Computed values

r²SCAN run on orthorhombic RbPrO2 (Cmcm) finished: formation energy with respect to competing phases = 178 meV/atom
r²SCAN run on orthorhombic LiO3 (Fdd2) finished: calculated band-gap energy = 1.5 eV
r²SCAN run on monoclinic NaOsB2O6 (P2_1) finished: max. atomic moment = 1.00 μ_B, μ_0M = 0.00 T, energetic preference for ferromagnetism over the lowest-lying alternative ordering = -191 meV per magnetic atom
r2SCAN+U run on monoclinic Ti2O2F (C2/c) finished: density = 4.19 g/cm³, formation energy with respect to competing phases = 94 meV/atom
GGA-PBE run on monoclinic CsCrBr3 (C2/c) finished: volume = 35 Å³/atom [observed: CsCrBr3 (P63mc): volume = 32.44 Å³/atom (diffraction)]
GGA-PBE run on rhombohedral CsPrTe2 (R-3m) finished: ΔH_f = -1.2 eV atom⁻¹
r²SCAN run on triclinic CaV(BO3)2 (P-1) (remark: the magnetic order is undecided) finished: max. atomic moment = 0.81 μ_B, μ_0M = 0.11 T, energetic preference for ferromagnetism over the lowest-lying alternative ordering = 0.0 meV per magnetic atom
a Pourbaix diagram (r2SCAN+U, with tabulated energies of ions and oxides) run on orthorhombic Bi2CoFeO6 (Pmc2_1), pH: 7 finished: energy above the Pourbaix hull at pH = 7 and E = 1.23 V = 0.03 eV atom⁻¹, fraction of atoms, not counting oxygen and hydrogen, that pass into solution or the gas phase at pH 7 and a potential of 1.23 V = 0.0 %, Pilling–Bedworth ratio for the O-containing solids formed at pH 7 and 1.23 V = 1.1